Simulation summary

With r²SCAN, we obtain for the actinium aluminum tungsten oxide AcAlWO$_{6}$ in P$\bar{3}$1c a number of 5d electrons per tungsten atom in filled states of 3.0, a normalized first moment of the occupied W 5d projected density of states about the VBM of -4.17 eV, a number of 2p electrons per oxygen atom in filled states of 4.9 and a normalized first moment of the occupied O 2p projected density of states about the VBM of -2.14 eV.
With r2SCAN+rVV10, we obtain for CH$_{3}$O$_{3}$ in P2$_{1}$/c a V/N of 8 Å^3/atom. In experiments on it, the volume is 8.75 Å³/atom (100 K, diffraction).
Calculations on the copper zinc chloride CuZnCl$_{3}$ in C2/m with r2SCAN+rVV10 shifted to the HSE06 gap yield a refractive index at 589 nm at 28° to the c axis of 1.82, an index of refraction at 589 nm along a principal axis tilted 34° from a of 1.88 and a refractive index for 589 nm light polarised parallel to the b-axis of 1.88.
Calculations on the francium vanadium bromide Fr$_{3}$VBr$_{6}$ in R$\bar{3}$c with r2SCAN+U+rVV10 yield an energy above the convex hull of 48 meV per atom, a calculated density of 4.70 g/cm^3 and an energy of formation including the spin-orbit interaction of -1.618 eV per atom.
With r²SCAN, we obtain for the scandium tantalum tungsten carbide Sc$_{3}$Ta$_{2}$WC$_{6}$ in C2/m an orbital-resolved DOS at E$_{F}$ for Sc 3d (eV⁻¹ per Sc atom) of 0.14, an orbital-resolved DOS at E$_{F}$ for Ta 5d (eV⁻¹ per Ta atom) of 0.21, an orbital-resolved DOS at E$_{F}$ for W 5d (eV⁻¹ per W atom) of 0.41 and an orbital-resolved DOS at E$_{F}$ for C 2p (eV⁻¹ per C atom) of 0.15.
Calculations on BaCaReN3 in P63/mmc with r²SCAN yield an abs(C$_{Q}$) for Ca of 3.87 MHz, a position of the highest-frequency peak in the calcium NQR spectrum of 0.830 MHz, a V$_{zz}$(Re) of 80.5 ×10²¹ V/m², a quadrupole asymmetry parameter for rhenium of 0.00, an abs(C$_{Q}$) for Re of 3775 MHz and a position of the highest-frequency peak in the rhenium NQR spectrum of 1133 MHz.
With r²SCAN, we obtain for the scandium iridium silicide ScIr$_{2}$Si in Cmcm an E$_{form}$ of -0.9 eV per atom.
With r2SCAN+rVV10 shifted to the HSE06 gap, we obtain for Sr2SnBiP in P21/m a RI (long-wavelength limit) of 3.40, an electronic dielectric constant of 11.6, a 589 nm refractive index of 4.32, a Δn(λ → ∞) of 0.741, a birefringence (λ = 589 nm) of 1.252 and a lowest photon energy with direct absorption coefficient α$_{dir}$ ≥ 1 μm⁻¹ of 1.03 eV.
With r²SCAN, we obtain for the strontium copper silicide SrCu$_{3}$Si$_{2}$ in C2/m an orbital-resolved DOS at E$_{F}$ for Sr 4d (eV⁻¹ per Sr atom) of 0.44, an orbital-resolved DOS at E$_{F}$ for Cu 3d (eV⁻¹ per Cu atom) of 0.15 and an orbital-resolved DOS at E$_{F}$ for Si 3p (eV⁻¹ per Si atom) of 0.58.
Calculations on titanium(III) oxide in Immm with r2SCAN+U yield a V/N of 11 Å^3/atom. As measured, Ti2O3 (R-3c) has a volume of 10.53 Å³/atom (diffraction).
With r2SCAN+rVV10, we obtain for the cesium rubidium neptunium sulfide CsRb$_{2}$Np$_{3}$S$_{8}$ in R3m a ⟨V$_{Bader}$⟩(Cs) of 40.0 Å^3, a ⟨V$_{Bader}$⟩(Rb) of 29.6 Å^3, a ⟨V$_{Bader}$⟩(Np) of 19.3 Å^3 and a ⟨V$_{Bader}$⟩(S) of 35.0 Å^3.
Calculations on Li2CoSi2O6 in Fdd2 with r2SCAN+U yield a largest magnetic moment from the spin density integrated over an atomic sphere of 2.50 Bohr magnetons and an energy by which the best altermagnetic configuration is favored over the best non-altermagnetic one of -1.6 meV per magnetic atom.
With r²SCAN, we obtain for the Nb-Ru-Rh-Au compound NbRuRhAu in Pmmm a local magnetic moment on Nb of -0.06 Bohr magnetons, a local magnetic moment on Ru of 0.22 Bohr magnetons, a local magnetic moment on Rh of 0.18 Bohr magnetons and a local magnetic moment on Au of 0.04 Bohr magnetons.
With r²SCAN, we obtain for CrSbS$_{4}$ in C2/m an antiferromagnetic-to-paramagnetic transition temperature of 132 K, a magnetic transition temperature from mean-field theory (MFT) of 251 K, a Θ$_{CW}$ of -107 K, a maximum magnon velocity of 29 km/s and a slowest magnon speed of 3.3 km/s.
With r²SCAN, we obtain for Y2ZrZn3 in P-3m1 a V$_{zz}$(Y) of 0.99 ×10²¹ V/m², a quadrupole asymmetry parameter for yttrium of 0.14, a V$_{zz}$(Zr) of -2.11 ×10²¹ V/m², a quadrupole asymmetry parameter for zirconium of 0.02, an abs(C$_{Q}$) for Zr of 8.96 MHz and a position of the highest-frequency peak in the zirconium NQR spectrum of 2.69 MHz.
With r²SCAN, we obtain for Zn$_{4}$SiS$_{6}$ in Cc an E$_{form}$ of -0.9 eV per atom.
Calculations on the Ti-Cu-Al compound TiCuAl in Cmcm with r²SCAN yield an average spin moment m$_{s}$ per Ti site including the moments it induces of 0.27 Bohr magnetons.
Calculations on CuInGa in P4/nmm with r²SCAN yield a number of 3d electrons per copper atom in filled states of 9.7, a mean energy of the filled copper 3d states measured from the Fermi level of -3.73 eV, a number of 5s electrons per indium atom in filled states of 1.1, a mean energy of the filled indium 5s states measured from the Fermi level of -5.84 eV, a number of 5p electrons per indium atom in filled states of 2.1 and a mean energy of the filled indium 5p states measured from the Fermi level of -3.70 eV.
With r²SCAN, we obtain for the rhodium iridium boride Rh$_{3}$IrB$_{3}$ in R$\bar{3}$ an interband ε$_{2}$ at 3 eV of 14 and an interband ε$_{2}$ at 5 eV of 9.8.
With r2SCAN+rVV10, we obtain for BaZnMnTe3 in Cmcm a NN Zn–Te separation of 2.62 angstrom, a NN Mn–Te separation of 2.97 angstrom and a NN Ba–Te separation of 3.50 angstrom.
With r²SCAN, we obtain for Ti2TaRu3 in P4/mmm an elastic modulus c$_{11}$ of 412 GPa, an elastic modulus c$_{12}$ of 143 GPa, an elastic modulus c$_{13}$ of 160 GPa, an elastic modulus c$_{33}$ of 423 GPa, an elastic modulus c$_{44}$ of 94.9 GPa and an elastic modulus c$_{66}$ of 98.6 GPa.
Calculations on the lanthanum niobium antimonide La$_{3}$NbSb$_{5}$ in P6$_{3}$/mcm with r2SCAN+rVV10 yield a density of states at the Fermi level of 0.43 per eV per atom.
Calculations on Cd$_{5}$(AsO$_{4}$)$_{3}$Cl in P6$_{3}$/m with r²SCAN yield a number of 4d electrons per cadmium atom in filled states of 9.9, a normalized first moment of the occupied Cd 4d projected density of states about the VBM of -6.52 eV, a number of 4s electrons per arsenic atom in filled states of 0.5, a normalized first moment of the occupied As 4s projected density of states about the VBM of -8.78 eV, a number of 4p electrons per arsenic atom in filled states of 1.2 and a normalized first moment of the occupied As 4p projected density of states about the VBM of -4.88 eV.
Calculations on Sr8PtAu2N in P2/m with r²SCAN yield a number of 5d electrons per platinum atom in filled states of 9.6, a mean energy of the filled platinum 5d states measured from the Fermi level of -2.97 eV, a number of 5d electrons per gold atom in filled states of 9.9, a mean energy of the filled gold 5d states measured from the Fermi level of -4.75 eV, a number of 2p electrons per nitrogen atom in filled states of 4.9 and a mean energy of the filled nitrogen 2p states measured from the Fermi level of -2.09 eV.
Calculations on the Ho-Pd-In compound Ho$_{2}$Pd$_{2}$In in P4/mbm with r²SCAN yield a bulk modulus of 96 GPa.
With r²SCAN, we obtain for RbLi6IrO6 in R-3m an abs(C$_{Q}$) for Li of 0.189 MHz, a position of the highest-frequency peak in the lithium NQR spectrum of 0.096 MHz, a V$_{zz}$(O) of 9.53 ×10²¹ V/m², a quadrupole asymmetry parameter for oxygen of 0.41, an abs(C$_{Q}$) for O of 5.90 MHz and a position of the highest-frequency peak in the oxygen NQR spectrum of 1.72 MHz.
With r2SCAN+rVV10, we obtain for Cs5RbI6 in C2/m an energy above the convex hull of 36 meV per atom, a cohesion energy of 2.87 eV per atom, a calculated density of 3.79 g/cm^3 and an energy of formation including the spin-orbit interaction of -1.738 eV per atom.
Calculations on the Ta-Nb-Mo compound TaNb$_{5}$Mo$_{4}$ in P4/mmm with r²SCAN yield a number of 5d electrons per tantalum atom in filled states of 3.9, a mean energy of the filled tantalum 5d states measured from the Fermi level of -1.72 eV, a number of 4d electrons per niobium atom in filled states of 4.2, a mean energy of the filled niobium 4d states measured from the Fermi level of -2.00 eV, a number of 4d electrons per molybdenum atom in filled states of 5.3 and a mean energy of the filled molybdenum 4d states measured from the Fermi level of -1.95 eV.
Calculations on the strontium zirconium vanadium oxide Sr$_{3}$ZrV$_{2}$O$_{9}$ in C2 with r2SCAN+U yield an elastic modulus c$_{44}$ of 97.9 GPa, an elastic modulus c$_{55}$ of 102 GPa, an elastic modulus c$_{66}$ of 96.8 GPa, an elastic modulus c$_{15}$ of -4.2 GPa, an elastic modulus c$_{25}$ of 10.9 GPa and an elastic modulus c$_{35}$ of 3.4 GPa.
With r²SCAN, we obtain for the Y-Rh-Pt-Al compound Y$_{2}$RhPt$_{3}$Al$_{4}$ in P$\bar{4}$m2 an unscreened Drude ħω_p of 4.29 eV, a minimum unscreened plasma energy over polarizations of 3.48 eV, a position of the lowest plasmon resonance of 15.94 eV, a plasmonic FOM (−Re ε/Im ε) at 633 nm of 0.40, a solar absorptance of an opaque sample of 38 % and a visible light transmission (VLT) through a 10 nm film of 33 %.
Calculations on Ba3GeO in Pnma with GW (G0W0@r2SCAN) yield a calculated band gap of 0.7 eV. Measurements on it find a band gap of 0.58 eV (orthorhombic inverse perovskite, ceramic, 300 K, diffuse reflectance).
With r2SCAN+U, we obtain for Rb2MnU3O11 in R-3c a Curie temperature of 8.7 K, a magnetic transition temperature from mean-field theory (MFT) of 12 K, a Θ$_{CW}$ of 12 K, a magnon energy bandwidth of 2.4 meV, a spin wave stiffness parameter D$_{sw}$ of 8.4 meV Å² and an exchange stiffness parameter of 0.06 pJ/m.